PBE run on Cd2MgTe5Zn2 in C2/m finished: lattice constant a = 13.32 Å, lattice constant b = 5.968 Å, lattice constant c = 9.423 Å, density = 6.352 g/cm³, mean distance to the nearest neighbour = 2.901 Å, β of the conventional cell = 134.7 °
PBE run on Cd2PbSSe2 in P-3m1, under biaxial strain of +3.6% in the (0001) plane, other dimensions fixed finished: energy relative to the unstrained cell = 23.90 meV/atom, mean in-plane stress, positive in tension = 3.995 GPa
PBE run on zinc telluride (ZnTe) in P3m1 finished: mean electron effective mass = 0.08 electron masses [expt.: ZnTe (F-43m): electron mass 0.13 m_e]
vdW-DF-C09 run on O6SnSr2Ti in I4/m, uniaxial strain ∥ [110]: +3% finished: energy relative to the unstrained cell = 8.376 meV/atom, uniaxial stress, positive in tension = 6.896 GPa